Simulation summary

Crystal	Symmetry	Case	Method	Remark	Result	lab value
monoclinic NaO2Cl	C2/c	-	r²SCAN	-	static dielectric constant 4	-
Y3InO6	R3	-	HSEsol	-	computed band gap 5.3 eV	Y1.5In0.5O3 (alloy, Ia-3): band gap 4.7 eV (film, UV-vis transmission)
tetragonal GaRhLa2	P4/mmm	-	PBEsol	-	elastic constant C44 -1.07 GPa; Drude plasma energy (mean over directions) 4.660 eV; Drude plasma energy (in the basal plane) 4.487 eV; Drude plasma energy (along c) 4.986 eV; resistivity times mean free path, ρλ (mean over directions) 11.62 10⁻¹⁶ Ω m²; resistivity times mean free path, ρλ (in the basal plane) 12.24 10⁻¹⁶ Ω m²	-
tetragonal InAsO4	I-4	constrained to the InPO4 lattice	HSE06	-	computed smallest direct gap 5.163 eV	-
tetragonal Rh4Cr	I4/m	uniaxially strained by +0.5% along [100]	r²SCAN	-	volume 14 Å³/atom	-
tetragonal TiMgLi2Se4	I-4	-	HSE06	-	formation energy -1.3 eV/atom	-
orthorhombic SbO2At	Cmcm	(001) plane strained biaxially by -1%	optB88-vdW	doubtful: it relaxed to a cell whose proportions differ from the given one's by over 8%	volume 23 Å³/atom	-
Li5PS	P4/mmm	+0.8% uniaxial strain along [001]	PBEsol	without LO-TO splitting	highest zone-center phonon frequency 480 cm-1	-
orthorhombic PdBa2O4	Cmmm	-	HSE06	-	lattice constant a 7.976 Å; lattice constant b 9.985 Å; lattice constant c 3.360 Å; density 5.524 g/cm³; mean distance to the nearest neighbour 2.219 Å; mean distance from Ba to its 6 nearest neighbours 2.633 Å	-
hexagonal MoZr2C	P-6m2	-	PBEsol	-	lowest optical phonon at the zone centre (negative if imaginary) -48.39 cm⁻¹	-
trigonal RhKTe2	P-3m1	-	r²SCAN	-	volume 28 Å³/atom	-
monoclinic Pd2B	C2/m	constrained to the Ni2B lattice	HSEsol	-	computed band gap 0.0 eV	-